DFT results

Compound  Symmetry  System  Theory  Remark  Result  experiment
YAlSi  Cmcm  -  r2SCAN meta-GGA  -  atomic volume 22.0 Å^3/atom  volume 19.57 Å³/atom (diffraction)
ordered In₀.₂₅Al₀.₇₅Sb  I4̄2m  (100)-plane biaxial strain: -2%  DFT (PBEsol)  without LO-TO splitting  top zone-centre optical mode 328 1/cm  -
In₄Al₂P₃Sb₃  P3m1  ε_[112̄0] = +1.6%, uniaxial  MACE-MPA-0 (machine-learned potential)  -  atomic volume 29.3 Å^3/atom  -
RbK₄AuP₂  R3̄m  -  vdW-DF-cx  -  atomic volume 30.2 Å^3/atom  -
ordered W₁.₅Mo₁.₅Sn₀.₅Ge₀.₅  R3  -  PET-MAD-S 1.6 (machine-learned potential)  -  bulk modulus B 221 GPa  -
zinc-blende gallium nitride  -  (110)-plane biaxial strain: +2%  optB88-vdW  -  theoretical minimum direct band gap 1.274 eV  unstrained GaN (sphalerite, F-43m): band gap 3.27 eV
Ba₂CuO₂F₂  I4/mmm  applied [110]–[001] shear of +3.6%  SevenNet-l3i5 (machine-learned potential)  -  strain energy Es 1.702 meV/atom; σ_shear 0.916 GPa  -
RbHgInF₆  P312  -  DFT (PBEsol)  -  atomic volume 19.7 Å^3/atom  -
thortveitite-type scandium disilicate  -  (001)-plane biaxial strain: -2.4%  DFT-LDA  -  theoretical minimum direct band gap 4.510 eV  -
Hf₂ZrS₂Te₄  C2/m  -  rVV10  -  atomic volume 29.0 Å^3/atom  -
orthorhombic copper germanide  -  (001)-plane biaxial strain: +1.5%  DFT-LDA  -  theoretical E_gap 0.00 eV  -
Mg₂GaBiO₆  R3  (101̄0)-plane biaxial strain: -4.5%  PBEsol0  -  atomic volume 10.1 Å^3/atom  -